DFT results

With DFT-PBEsol, we obtain for a (010)-oriented surface of ordered Mg0.5Zn0.5O [Cm, No. 8] (4.9 Å film) a VBM depth below vacuum of 5.65 eV.
Calculations on a (11-20)-oriented surface of 2H-GaP (3.8 Å film) with DFT (LDA) yield a VBM depth below vacuum of 5.99 eV. Experiment gives GaP (F-43m) an ionisation energy of 5.86 eV.
With DFT (LDA), we obtain for an ultrathin sheet of ordered Sn0.5Ge0.5S2 [I41/a, No. 88] (1 layer) a calculated lowest direct bandgap of 1.423 eV.
Calculations on a neutral vacant Al site (site 1 of 5) in InAl5P6 [P3m1, No. 156] (48-atom cell) with rSCAN (remark: doubtful: the moment doesn't fit the electron count, so bands are partly filled on this k-mesh) yield a calculated max. energy gap near E_F of 0.887 eV and a calculated E_LUMO − E_HOMO of 0.000 eV.
With DFT (LDA), we obtain for an ultrathin sheet of MoSTe (remark: doubtful) a VBM depth below vacuum of 6.13 eV.
Calculations on AgCu2Sn [Pmn21] with DFT-PBEsol yield an a-axis length of 4.436 Å, a unit-cell edge length b of 4.981 Å and a cell parameter along the c axis of 5.549 Å.
Calculations on SnWO5 [Pm, No. 6] with DFT-PBEsol yield an electron effective mass m* of 0.80 m₀.
Calculations on a sheet of HfSTe [P3m1] (1 layer) with rev-vdW-DF2 (remark: doubtful) yield a WF of 4.18 eV.
Calculations on a (001) thin film of GeO2 (about 9 Å thick, with S for the outermost O) with DFT-PBE yield an average distance from each atom to its closest neighbor of 1.917 Å, a distance between the outermost atomic planes of 8.720 Å and a nearest-neighbor distance between a substituted site and the rest of the film of 2.097 Å.
Calculations on a neutral Te interstitial in wurtzite MgTe [P63mc, No. 186] (36-atom cell) with DFT-HSE06 yield a calculated max. energy gap near E_F of 2.466 eV and a calculated E_LUMO − E_HOMO of 2.466 eV. Experimentally, undoped MgTe (β, wurtzite, P63mc) has a band gap of 3.49 eV (direct).
With HSE06@PBE, we obtain for a (10-10)-oriented surface of 4H-SiC (10.7 Å film, hydrogen-capped) a VBM depth below vacuum of 5.60 eV.
Calculations on Ge at the Al position (next to 8 Al and 4 Ga) in ordered Ga0.25Al0.75 [Cmmm, No. 65] (1 in 24) with DFT-PBEsol yield a substitution energy E_sub of 0.32 eV.
Calculations on the (001) surface of beta-TaNO [P21/c] (7.6 Å film) with DFT (LDA) yield a calculated lowest direct bandgap of 1.798 eV. In the lab, bulk TaNO (P21/c) shows a smallest direct gap of 2.67 eV (powder, optical).
Calculations on Br at the S position (site 4 of 5) in a sheet of W2MoS5Se (1 in 15) with HSE06@PBE (remark: doubtful) yield a VBM depth below vacuum of 4.68 eV.
With DFT-PBE, we obtain for a (010)-oriented surface of IrPtGeSi [Pmc21, No. 26] (6.1 Å film) a WF of 4.84 eV.
With DFT (LDA), we obtain for an ultrathin sheet of MoSeTe [P63mc, No. 186] (2 layers) an energy of cleavage of 0.28 J m-2.
With rVV10, we obtain for Sb at the Mo position (site 4 of 4) in Mo2S2SeTe [P3m1, No. 156] (1 in 12) (remark: doubtful: the moment doesn't fit the electron count, so bands are partly filled on this k-mesh) a total spin magnetic moment of the cell of 0.595 μ_B and a maximum site-projected spin moment of 0.143 μ_B.
Calculations on BaPtSi3 [I4mm, No. 107] with DFT-PBEsol yield an a-axis length of 4.384 Å, a cell parameter along the c axis of 9.978 Å, a D_calc of 7.217 g/cc, an average distance from each atom to its closest neighbor of 2.623 Å and a minimum interatomic distance of 2.445 Å. In experiments on it, a = 4.409 Å (X-ray powder diffraction).
Calculations on GeSb2Se2Te2 [R3m, No. 160] with rev-vdW-DF2 yield an electron effective mass m* of 0.14 m₀.
Calculations on a neutral Ga-on-Cu antisite in Cu2GaInO4 [P-3m1, No. 164] (32-atom cell) with DFT-PBEsol yield a mean radial displacement of the defect's first coordination shell (positive outward) of 0.024 Å and a largest displacement of a host atom of 0.073 Å.
Calculations on a (001) thin film of MnB (about 8 Å thick) with DFT-PBE yield a D(E) averaged from about 0.2 eV below to about 0.2 eV above E_F of 0.668 states/eV per atom, a spin polarisation in the vicinity of the Fermi level of 29.64 % and a maximum site-projected spin moment of 2.253 μ_B.
Calculations on a sheet of HfSSe [P3m1] (2 layers) with r2SCAN+rVV10 (remark: doubtful) yield an electron affinity of 5.07 eV.
Calculations on a neutral Pt-on-Ni antisite in L12 Pt3Ni (32-atom cell, Pt-rich) with DFT-r2SCAN (remark: doubtful: it includes the strain energy of another functional's geometry) yield a defect formation energy of 0.04 eV.
Calculations on TaNbC2 [P4/mmm] with PET-OMat-S (machine-learned potential) yield a B_0 of 301 GPa.